First-principles data

SrAlAuS3 (Cmcm) by vdW-DF → mean electron effective mass 0.32 m_e
YScW10 (C2/m) by PBEsol → volume 16.5 Å³/atom
BaBSe3 (P1) by SevenNet-0 (machine-learned potential) → bulk modulus 16 GPa
SrPbP (P4/nmm) by r2SCAN → density of states within about 0.2 eV of the Fermi level 0.257 states/eV per atom
YRuAl (P-6m2), on the lattice of YRuGa by HSE06 → density of states within about 0.2 eV of the Fermi level 0.504 states/eV per atom, mean Fermi velocity 6.050 10⁵ m/s
AlCoIrNi (Pmmm) by r2SCAN (remark: doubtful) → volume 12.3 Å³/atom
SiC (P42/mnm), -3% uniaxial deformation along [100], cell otherwise fixed by HSE06 → theoretical band gap 3.00 eV; vs measured: unstrained SiC (4H, P63mc): band gap = 3.1 eV (298 K)
CaNiCu2 (R3m) by HSE06 → density of states within about 0.2 eV of the Fermi level 0.336 states/eV per atom, mean Fermi velocity 7.465 10⁵ m/s
Zr2CuPdAl2 (C2/m) by HISS → net magnetic moment 0.39 μB/atom
α′-Ag3In (Pm-3m) by WC → density of states within about 0.2 eV of the Fermi level 0.298 states/eV per atom, mean Fermi velocity 12.23 10⁵ m/s
SbTaO4 (Cmc21) by LDA → mean electron effective mass 1.27 m_e
D03 Fe3Ge, uniaxial [111] strain of +2.4% by MACE-MPA-0 (machine-learned potential) → volume 12.1 Å³/atom; vs measured: unstrained Fe3Ge (P63/mmc): volume = 12.21 Å³/atom (diffraction)